DFT results

- AlGa3In2N6 [Pm], (001) plane strained biaxially by -0.75%: PBE lattice constant a 5.690 Å, lattice constant b 3.286 Å, lattice constant c 8.221 Å, density 5.939 g/cm³, mean distance to the nearest neighbour 1.973 Å, shortest distance from In to its first shell of neighbours 2.099 Å
- Al3As5GaIn [R3m], (0001) plane strained biaxially by -0.75%: PBE lattice constant a 4.085 Å, lattice constant c 50.67 Å, density 4.354 g/cm³, mean distance to the nearest neighbour 2.492 Å, shortest distance from Al to its first shell of neighbours 2.481 Å, longest distance from Al to its first shell of neighbours 2.494 Å
- NaFeF3 [Cmcm], no spin: PBE lattice constant a 3.048 Å, lattice constant b 9.980 Å, lattice constant c 7.306 Å, density 4.059 g/cm³, mean distance to the nearest neighbour 2.049 Å; vs observed: NaFeF3 (Cmcm): a = 3.138, b = 10.209, c = 7.459 Å (300 K, diffraction, on the paper's own axes)
- Fe2Si [P63/mmc]: PBEsol lattice constant a 3.969 Å, lattice constant c 4.827 Å, density 7.049 g/cm³, mean distance to the nearest neighbour 2.332 Å, shortest distance from Si to its first shell of neighbours 2.291 Å, longest distance from Si to its first shell of neighbours 2.590 Å; vs observed: Fe2Si (phase not stated): density = 7 g/cm³
- PtPdCd2 [C2/m]: PBE lattice constant a 9.116 Å, lattice constant b 3.018 Å, lattice constant c 5.275 Å, density 12.26 g/cm³, mean distance to the nearest neighbour 2.838 Å, β of the conventional cell 100.8 °
- BiBr2CuI2 [P2/m]: PBE+D3(BJ) lattice constant a 6.485 Å, lattice constant b 4.068 Å, lattice constant c 7.263 Å, density 5.952 g/cm³, mean distance to the nearest neighbour 2.842 Å, β of the conventional cell 92.47 °
- NiAl2 [P-3m1], +0.5% biaxial strain in the (0001) plane: r2SCAN lattice constant a 2.784 Å, lattice constant c 6.045 Å, density 4.611 g/cm³, mean distance to the nearest neighbour 2.458 Å, shortest distance from Al to its first shell of neighbours 2.458 Å, longest distance from Al to its first shell of neighbours 2.458 Å
- TiTaCo8Cu2 [R3m], -2% uniaxial strain along [0001]: PBEsol lattice constant a 4.627 Å, lattice constant c 22.10 Å, density 10.06 g/cm³, mean distance to the nearest neighbour 2.399 Å, shortest distance from Cu to its first shell of neighbours 2.637 Å, longest distance from Cu to its first shell of neighbours 2.833 Å
- Ni4AuCuSn2 [R-3m], -3.6% biaxial strain in the (10-10) plane: PBE lattice constant a 4.481 Å, lattice constant c 20.57 Å, density 10.88 g/cm³, mean distance to the nearest neighbour 2.520 Å, shortest distance from Au to its first shell of neighbours 2.616 Å, longest distance from Au to its first shell of neighbours 3.305 Å
- AlB7N8 [P-6m2]: PBE+D3(BJ) lattice constant a 2.610 Å, lattice constant c 26.87 Å, density 2.248 g/cm³, mean distance to the nearest neighbour 1.507 Å, shortest distance from N to its first shell of neighbours 1.507 Å, longest distance from N to its first shell of neighbours 1.507 Å
- S2W, two-dimensional crystal: PBE lattice constant a 3.200 Å, lattice constant b 5.723 Å, mean distance to the nearest neighbour 2.429 Å, height between the outermost atoms 3.491 Å, shortest distance from W to its first shell of neighbours 2.406 Å, longest distance from W to its first shell of neighbours 2.783 Å
- CN3Ti2Zr2 [R-3m], (0001) plane strained biaxially by -0.75%: r2SCAN lattice constant a 3.122 Å, lattice constant c 30.97 Å, density 6.330 g/cm³, mean distance to the nearest neighbour 2.206 Å, shortest distance from C to its first shell of neighbours 2.163 Å, longest distance from C to its first shell of neighbours 2.163 Å